With DFT (r2SCAN), we obtain for a (100)-oriented cubic TiSrO3 surface [Pm-3m, no. 221] an E_vac − E_VBM of 4.2 eV. Measurements on TiSrO3 (cubic perovskite, Pm-3m) find an ionisation energy of 7.5 eV ((001) face, photoelectron spectroscopy).
With DFT (r2SCAN), we obtain for a (001)-oriented PrTlTe4 surface [P4/nbm, no. 125] (remark: 4f levels left out) an E_vac − E_VBM of 3.7 eV.
Calculations on a (010)-oriented In2TeSe2 surface [Cc, no. 9] with r2SCAN+rVV10 yield an E_vac − E_VBM of 5.1 eV.
With r2SCAN+rVV10, we obtain for a (11-20)-oriented Bi4In4CdS surface [R3m, no. 160] an E_vac − E_VBM of 4.5 eV.
With DFT (r2SCAN), we obtain for a (01-12)-oriented PtCaF6 surface [R-3, no. 148] an E_vac − E_VBM of 8.2 eV.
With DFT (r2SCAN), we obtain for a (001)-oriented SnZn3Cs2P4 surface [Ibam, no. 72] an E_vac − E_VBM of 1.6 eV.
Calculations on the (0001) surface of GaGeS3 [P-31m] with r2SCAN+rVV10 yield an E_vac − E_VBM of 6.3 eV.
With r2SCAN+rVV10, we obtain for a (001)-oriented BiLaOSe2 surface [P4/nmm, no. 129] an E_vac − E_VBM of 5.4 eV.
Calculations on a (105)-oriented Aurivillius-phase Ta2Bi2BaO9 surface [I4/mmm, no. 139] with DFT (r2SCAN) yield an E_vac − E_VBM of 6.5 eV.
With DFT (r2SCAN), we obtain for the (001) surface of SrMn2As2 [I4/mmm] an E_vac − E_VBM of 1.8 eV.
With r2SCAN+rVV10, we obtain for a (101)-oriented ZrLa2O5 surface [Pnma, no. 62] an E_vac − E_VBM of 5.2 eV.
Calculations on a (001)-oriented YSb3S6 surface [P21/m, no. 11] with r2SCAN+rVV10 yield an E_vac − E_VBM of 6.0 eV.
Calculations on a (010)-oriented UCa5N5 surface [C2/m, no. 12] with r2SCAN+rVV10 yield an E_vac − E_VBM of 2.4 eV.
With r2SCAN+rVV10, we obtain for a (010)-oriented InZnAgSe3 surface [Cm, no. 8] an E_vac − E_VBM of 5.7 eV.
With DFT (r2SCAN), we obtain for the (010) surface of beta-Rb2CO3 [Pnma] an E_vac − E_VBM of 3.9 eV.
With DFT (r2SCAN), we obtain for a (010)-oriented alpha-WLa2O6 surface an E_vac − E_VBM of 6.5 eV.